Calculated properties

Compound & Space group & Case & Method & Remark & Formation energy [eV per atom] & observed \\
\hline
InZnSr$_3$ & Cmcm & - & HSE06 & doubtful: it includes the strain energy of another functional's geometry & -0.26 & - \\
Al$_5$Ta$_4$ & I4/mmm & - & HSE06 & doubtful: it includes the strain energy of another functional's geometry & -0.31 & - \\
NiCu$_4$ & I4/m & - & PBEsol & - & 0.01 & - \\
In$_2$Zr$_8$TiHf & C2/m & - & WC & doubtful: it includes the strain energy of another functional's geometry & -0.13 & - \\
Hg$_4$CdZn$_2$STe$_6$ & Cm & - & HSE06 & - & -0.40 & - \\
YbNi & Pnma & - & LDA & doubtful: it includes the strain energy of another functional's geometry & -0.35 & formation enthalpy = -56 kJ/mol (direct reaction calorimetry) \\
PtSnS$_2$Se$_2$ & Cm & 2D slab, 1L & r2SCAN+D3(BJ) & - & -0.42 & - \\
Pd$_5$Y$_2$Si$_2$ & P4/mmm & - & MS-PBEl & doubtful: it includes the strain energy of another functional's geometry & -0.97 & - \\
InPdTi & P-62m & - & PBEsol & - & -0.47 & - \\
In2AsSb & Pmc21 & - & r2SCAN & - & -0.30 & - \\
V$_2$NbC$_2$ & R-3m & - & SevenNet-0 (machine-learned potential) & - & -0.50 & - \\
Sc2Pd3Sn2 & R3m & - & PBEsol & - & -0.90 & - \\